DFT results

monoclinic Na2CrFeF6 (#12), under biaxial strain of -3% in the (001) plane, other dimensions fixed; DFT-PBE (remark: doubtful); density of states N(E) averaged over approximately EF ± 0.2 eV: 0.487 states/eV per atom
L12 AuCu3 (#221); DFT-PBEsol; density of states N(E) averaged over approximately EF ± 0.2 eV: 0.250 states/eV per atom; mean Fermi speed: 8.994 10⁵ m/s
orthorhombic La2PtSi6 (#38), biaxial ε∥ = -1.6%, (001) plane; DFT-PBE; density of states N(E) averaged over approximately EF ± 0.2 eV: 0.342 states/eV per atom
NbTaCSi (Pmm2), on the lattice of NbWCSi; DFT-PBEsol; density of states N(E) averaged over approximately EF ± 0.2 eV: 0.457 states/eV per atom; mean Fermi speed: 2.842 10⁵ m/s
Mg (Fm-3m); DFT (LDA); density of states N(E) averaged over approximately EF ± 0.2 eV: 0.454 states/eV per atom; ΔE (vs. R-3m phase): 13.27 meV/atom; shear modulus (VRH average): 18.46 GPa; isotropic Young's modulus in the Voigt–Reuss–Hill (VRH) scheme: 48.25 GPa; polycrystalline Poisson's ratio ν (Hill average): 0.307; isotropic aggregate VP: 5.960 km s⁻¹ [lab value: Mg (P63/mmc): Poisson's ratio = 0.29 (polycrystal, 295 K); Mg (hcp, P63/mmc): shear modulus = 17 GPa, Young's modulus = 44 GPa, longitudinal speed of sound = 5.78 km/s]
Ag (Im-3m); DFT-PBEsol; density of states N(E) averaged over approximately EF ± 0.2 eV: 0.279 states/eV per atom; mean Fermi speed: 13.76 10⁵ m/s
orthorhombic ScB3N4 (#25); PBE+D3(BJ); density of states N(E) averaged over approximately EF ± 0.2 eV: 0.119 states/eV per atom
rhombohedral Nb2CGe (#166); DFT-r2SCAN; density of states N(E) averaged over approximately EF ± 0.2 eV: 0.561 states/eV per atom; mean Fermi speed: 5.064 10⁵ m/s
trigonal IrRhNiAl3 (#156); DFT-PBE; density of states N(E) averaged over approximately EF ± 0.2 eV: 0.532 states/eV per atom
cubic Au3Cu (#221), under uniaxial strain of +1% in the [001] direction; WC (remark: doubtful); density of states N(E) averaged over approximately EF ± 0.2 eV: 0.330 states/eV per atom
MnN (P63mc), +1% biaxial strain in the (0001) plane; DFT-PBEsol; density of states N(E) averaged over approximately EF ± 0.2 eV: 0.797 states/eV per atom; mean Fermi speed: 2.865 10⁵ m/s; near-EF spin polarization: -45.09 %; largest local spin magnetic moment μ_spin: 1.241 Bohr magnetons; energy difference ΔE with respect to the unstrained lattice: 1.445 meV/atom; ⟨σ∥⟩ (tension positive): 2.410 GPa [lab value: unstrained MnN (θ, tetragonally distorted rocksalt, I4/mmm): ordered moment = 3.3 μB (for Mn, 298 K, neutron powder diffraction)]
Hg2O (Pn-3m); DFT-PBEsol (remark: doubtful); density of states N(E) averaged over approximately EF ± 0.2 eV: 0.216 states/eV per atom